Calculated properties

With DFT-PBEsol, we obtain for Cd2Ge3O8 (C2/m, No. 12) (uniaxially strained by -1.2% along [100]) an atomic volume of 11.4 Å^3/atom.
Calculations on CsTlTaCl6 (P3m1, No. 156) (+1.5% biaxial strain parallel to (0001)) with MACE-MPA-0 (machine-learned potential) (remark: doubtful: it relaxed to a cell whose proportions differ from the given one's by over 8%) yield an atomic volume of 34.1 Å^3/atom.
With PET-OMat-S (machine-learned potential), we obtain for Mg4SSe2Te (C222) (+1.6% uniaxial strain along [001]) an atomic volume of 27.7 Å^3/atom.
In the lab, C16H8N2 (P-1) at ambient pressure shows a volume of 10.40 Å³/atom (293 K, diffraction). With rVV10, we obtain for C16H8N2 (P-1, No. 2) (at 3 GPa) an atomic volume of 8.9 Å^3/atom.
With optPBE-vdW, we obtain for Y2Fe2In (Cmmm) (-0.8% biaxial strain in the (010) plane) an atomic volume of 20.8 Å^3/atom.
With DFT (LDA), we obtain for Pb3WO6 (Fm-3m) an atomic volume of 15.3 Å^3/atom.
Calculations on Na2Se5 (C2/m, No. 12) with DFT (r2SCAN) yield an atomic volume of 25.2 Å^3/atom.
Calculations on Ru3IrNiAl5 (P4mm, No. 99) with SevenNet-l3i5 (machine-learned potential) yield an atomic volume of 13.4 Å^3/atom.
Calculations on SbAlBP3 (Imm2, No. 44) with MACE-MPA-0 (machine-learned potential) (remark: doubtful: it relaxed to a cell whose proportions differ from the given one's by over 8%) yield an atomic volume of 20.3 Å^3/atom.
With DFT (r2SCAN), we obtain for Pt5Cd (Cmmm) an atomic volume of 15.9 Å^3/atom.
Calculations on Ba2Pd6SiAs (R-3m, No. 166) with hybrid DFT (HSE06) yield an atomic volume of 21.4 Å^3/atom.
Calculations on Ru2Ir3Co (Amm2, No. 38) (uniaxially strained by -2% along [100]) with SevenNet-0 (machine-learned potential) yield an atomic volume of 13.8 Å^3/atom.